Calculated properties

Li5NbO5 in C2/m, No. 12 | r2SCANh | computed smallest direct band-gap energy Eg,dir: 4.59 eV | density: 3.27 g/cc | formation energy with respect to competing phases: 10 meV per atom
Mg2Ga2Te2Se3 in P-3m1, No. 164 | rev-vdW-DF2 | formation energy per atom: -0.8 eV/atom
BaLaCuS3 in Pnma, (012) surface | r2SCAN | surface energy σ: 0.6 J/m²
BaLaO in P4/nmm, No. 129 | r2SCAN+rVV10 | cell volume per atom: 38 Å³/atom
Ag2Ga2TeS3 in C2, No. 5, temperature: 600, bands: hse06, carriers: holes, doping: 19 | AMSET without the carriers' screening of phonons (r2SCAN's bands fitted to HSE06's, without spin-orbit coupling) | thermoelectric power from AMSET for 10¹⁹ holes/cm³ at 600 K: 476 μV/K | maximum p-type power factor at 600 K from AMSET: 5.9 μW/(cm K²) | p-type PF_max (AMSET, best axis, 600 K): 7.3 μW/(cm K²) | thermoelectric power factor (PF) anisotropy ratio, best/worst axis, with hole doping optimized for the best axis (AMSET, T = 600 K): 1.3 | peak p-type ZT at 600 K with an assumed lattice thermal conductivity: 0.29
Sn2TeS in P2_1/m, No. 11, gap: HSE06, wavelength: 589, thickness: 500 | r2SCAN+rVV10 with independent particles and HSE06's gap, where absorption reaches 1 per μm (remark: by direct transitions alone, 0.20 eV above the indirect gap) | photon energy at which the absorption coefficient reaches 1 μm⁻¹: 1.00 eV
Cu2GaBSe4 in I-4, No. 82 | r2SCAN+rVV10 | cell volume per atom: 19 Å³/atom
AgAlBr4 in P-42c, No. 112 | HSE06 | computed Eg: 4.4 eV
Ga4As3P in P-43m | a model fitted to full electron-phonon transport (PBEsol, on bands fitted to HSE06's) | maximum n-type power factor (direction-averaged, from a model fitted to full matrix elements): 21 μW/(cm K²)
CeRh2Si in Cmcm, (131) surface | r2SCAN | surface energy σ: 1.5 J/m²
RbAgZrS3 in Cmcm, No. 63 | r2SCAN+rVV10 | bulk modulus B0: 43 GPa
Sc4SbS2 in Cmcm | r2SCAN+rVV10 | bulk modulus B0: 94 GPa
Cu2HgSiTe2Se2 in Fmm2, (113) surface | r2SCAN | surface energy σ: 0.3 J/m²
rock-salt SrO in Fm-3m | PBEsol, with the gap widened to HSE06's | high-frequency dielectric constant with the band gap corrected to the HSE06 value: 3.4 | static relative permittivity εr with the bandgap opened to match HSE06: 20.9
tetragonal Y2Ge2O7 | r2SCAN | density: 5.02 g/cc | formation energy with respect to competing phases: 8 meV per atom | cohesive energy per atom: 6.11 eV/atom
Ag6MgS4 in P4_2/nmc, No. 137 | r2SCAN+rVV10 | computed Eg: 0.8 eV
Zn4O(AsO4)2 in P21/c | DD-r2SCANH with spin-orbit coupling | Eg^dir − Eg (DD-r2SCANH): 0.00 eV
Tl3TaSe4 in I-43m, No. 217 | r2SCAN+rVV10 | formation energy per atom: -0.7 eV/atom
CuMgInTe3 in Cm | DD-r2SCANH with spin-orbit coupling | computed Eg: 1.4 eV
Sc3AlO6 in R-3, No. 148 | r2SCAN | total magnetic moment per atom: 0.0 μB per atom
Sc2GaP in Cmcm, No. 63 | r2SCAN | shear modulus: 51 GPa | Young modulus: 129 GPa
Pb2In3Br7 in Cmc21 | HSE06 | computed smallest direct band-gap energy Eg,dir: 2.85 eV
Ag2MgSnS4 in P-42m | HSE06 with spin-orbit coupling where it matters, at 300 K | m*_DOS,h (HSE06): 1.59 m_e
Ag2Ga2Te3Se in C2, (110) surface | r2SCAN | surface energy σ: 0.3 J/m²
MgBe2S3 in Cc, No. 9 | r2SCAN | κph,a (300 K, r2SCAN BTE): 22.16 W m-1 K-1 | lattice thermal cond. κ_latt ∥ b (T = 300 K, r2SCAN, Boltzmann eq.): 22.03 W m-1 K-1 | phonon thermal conductivity along the c axis at 300 K from r2SCAN Boltzmann transport calculations: 22.64 W m-1 K-1 | phonon mean-free-path at a normalised accumulated thermal conductivity of 0.5 at 300 K (Peierls–Boltzmann equation, r²SCAN): 121.6 nm | isotropic average of the lattice thermal conductivity tensor at 300 K without isotopic disorder (phonon Boltzmann equation, r2SCAN meta-GGA): 22.86 W m-1 K-1 | proportion of heat-carrying phonon scattering due to four-phonon interactions in an r2SCAN BTE calculation at 300 K: 4.2 %
ErCu4Cd in F-43m | r2SCAN | cell volume per atom: 15 Å³/atom; vs observed: volume 15.40 Å³/atom (diffraction)
In2GeTe in I-42d, No. 122 | HSEsol | computed smallest direct band-gap energy Eg,dir: 0.49 eV | density: 5.64 g/cc | formation energy with respect to competing phases: 15 meV per atom
MgBe2Te3 in Cc, No. 9 | r2SCAN+rVV10 | κph,a (300 K, r2SCAN BTE): 15.98 W m-1 K-1 | lattice thermal cond. κ_latt ∥ b (T = 300 K, r2SCAN, Boltzmann eq.): 14.66 W m-1 K-1 | phonon thermal conductivity along the c axis at 300 K from r2SCAN Boltzmann transport calculations: 15.72 W m-1 K-1 | phonon mean-free-path at a normalised accumulated thermal conductivity of 0.5 at 300 K (Peierls–Boltzmann equation, r²SCAN): 126.9 nm | isotropic average of the lattice thermal conductivity tensor at 300 K without isotopic disorder (phonon Boltzmann equation, r2SCAN meta-GGA): 17.52 W m-1 K-1 | proportion of heat-carrying phonon scattering due to four-phonon interactions in an r2SCAN BTE calculation at 300 K: 10.1 %
Ca3Al2GeAs in Imm2, No. 44 | PBEsol with the coupling to phonons | γ: 18.69 mJ/(mol K²)
K3SbO4 in P2/c, No. 13, (010) surface | r2SCAN | surface energy σ: 0.4 J/m²
ZnIn2Te4 in I-4 | HSE06 (remark: without LO-TO splitting) | highest-frequency Γ mode without LO–TO splitting: 177 cm^-1; vs observed: highest zone-centre phonon 171 cm⁻¹ (far-infrared reflectivity)
Dy6NpO12 in R-3, No. 148 | an independent-particle absorption spectrum (r2SCAN, shifted to HSE06's gap) | Abbe coefficient: 34.2 | Δn(ω→0) in the IPA: 0.051 | polarization-dependent absorption edge shift: 0.07 eV | static refractive index in the independent-particle approximation: 1.99 | high-frequency dielectric constant ε∞ in the independent-particle approximation: 3.96 | photovoltaic efficiency limit for an absorber thickness of 100 nm: 0.0 %